Ga4AlP4Sb (Imm2, no. 44) (-3% biaxial strain in the (001) plane) was studied in MACE-MPA-0 (machine-learned potential), where its cell volume per atom equals 21.7 Å³/atom.
Within r2SCAN meta-GGA, InNbO4 (Pnc2, no. 30) (-2.4% biaxial strain in the (001) plane) is found to have a cell volume per atom of 11.9 Å³/atom. As measured, unstrained InNbO4 (P2/c) has a volume of 11.96 Å³/atom (diffraction).
HfPdNiAl (P63mc, no. 186) was studied in HSE12s, where its cell volume per atom equals 15.5 Å³/atom.
B2PAs (P-4m2, no. 115) (-1.5% biaxial strain in the (100) plane) was studied in DFT (PBEsol), where its cell volume per atom equals 12.2 Å³/atom.
Ni2Fe3 (Immm, no. 71) was studied in MACE-MPA-0 (machine-learned potential), where its cell volume per atom equals 11.5 Å³/atom.
Sc2AlIn (Fm-3m) was studied in BEEF-vdW, where its cell volume per atom equals 21.1 Å³/atom.
Within DFT (PBEsol), NaLuPoTe (R3m, no. 160) (1 + 1 superlattice) is found to have a cell volume per atom of 30.9 Å³/atom.
Within DFT (PBEsol), RbLi5O6 (Imm2, no. 44) is found to have a cell volume per atom of 11.3 Å³/atom.
Within HISS, Y2C3N6 (C2/m, no. 12) (-4.5% biaxial strain in the (001) plane) is found to have a cell volume per atom of 11.7 Å³/atom.
Within r2SCAN meta-GGA, CuHf2Sb3 (P-4m2, no. 115) is found to have a cell volume per atom of 21.7 Å³/atom. In the lab, it shows a volume of 22.03 Å³/atom (diffraction).
Within DFT (PBEsol), inverse Heusler Mn2FeAl (F-43m, no. 216) (remark: doubtful) is found to have a cell volume per atom of 11.3 Å³/atom.
Within r2SCAN meta-GGA, SrPdCuGe2 (I-4m2) (at 8 GPa) is found to have a cell volume per atom of 17.8 Å³/atom.